Formula	Space group	System	experiment	Functional	Remark	Result
NV (charge state −1) in diamond with a C-13 isotope fraction of 3.55% under an applied strain of (+2, +2, +2)%	-	-	-	PBE (216 sites) and PyCCE	-	isotropic ¹³C hyperfine coupling constant A$_{iso}$ at C1 109 MHz; number of nuclear memories per center 1.28; T$_2$* 0.441 µs
crystal of GaSb with zinc doping of 10^19.35 per cm³, thermally annealed at 450 °C following 690 °C growth at anion share 0.72 under hydrogen at 10^−2 bar	-	-	-	HSE (33% exact exchange) with PBEsol spin-orbit shift	-	acceptor level measured from the valence-band edge 0.0106 eV
Nd$_2$ZnTiO$_6$	No. 14	-	-	r2SCAN meta-GGA	-	volume 12.1 Å^3/atom
tetragonal CsPb$_2$Br$_5$	-	selenium substitutional on bromine (Se$_{Br}$)	-	the study of a defect (r²SCAN+rVV10, against HSE06's band edges)	-	defect formation energy for a midgap Fermi level, minimized over the allowed atomic chemical potentials 0.27 eV
Ga$_2$Al$_2$SeS$_5$	No. 8	-	-	optB86b-vdW	-	E$_{form}$ -0.86 eV atom⁻¹
ThAu$_2$	No. 191	-	-	DFT (PBE)	-	density 15.08 g/cc; E$_{hull}$ (compound itself excluded from the hull) -53 meV atom⁻¹; E$_{coh}$ 4.86 eV atom⁻¹; total density of states (TDOS) at E$_F$ 0.56 per eV per atom
CsRu$_2$P$_2$	No. 123	-	-	r²SCAN+rVV10	-	density 6.05 g/cc; E$_{hull}$ (compound itself excluded from the hull) 484 meV atom⁻¹; E$_{coh}$ 4.50 eV atom⁻¹; total density of states (TDOS) at E$_F$ 0.73 per eV per atom
BaSbO$_2$I	No. 63	-	-	HSE06 hybrid DFT	-	theoretical band gap E$_g$ 3.58 eV
PaPO	P4/nmm	-	-	r2SCAN meta-GGA	-	E$_{form}$ -2.48 eV atom⁻¹
GaSe grown at 740 °C (anion share 1) with Cd at a doping level of 10^16.55 cm⁻³	-	-	-	r²SCAN	-	decimal logarithm of the hole number density per cubic centimetre 16.40; log₁₀ of the charge carried by compensating defects in e per cm³ 12.57; chemical-potential supersaturation -0.256 eV
2H-silver indium oxide	No. 194	-	AgInO2 (3-layer polytype, R-3m): band gap 2.05 eV (powder, diffuse reflectance)	r²SCAN+rVV10	-	theoretical band gap E$_g$ 0.74 eV
Pb2Cd3Cl2F8	I4/mmm	-	-	TASK	-	theoretical difference between the minimum direct gap and the fundamental gap with the TASK functional 0.23 eV
Pt$_2$PbBi$_2$Sb	No. 6	-	-	r²SCAN+rVV10	-	theoretical band gap E$_g$ 0.00 eV
Th$_2$COF$_2$	No. 10	-	-	r²SCAN+rVV10	-	net spin moment 0.00 μ_B/atom
ScTiCu$_4$	No. 123	-	-	r2SCAN meta-GGA	the magnetic order is undecided	net spin moment 0.00 μ_B/atom
Rh$_3$PbB	No. 221	compare: mixture	-	LDA against the same mixture	-	LDA decomposition energy (compound minus competing-phase mixture) 51 meV atom⁻¹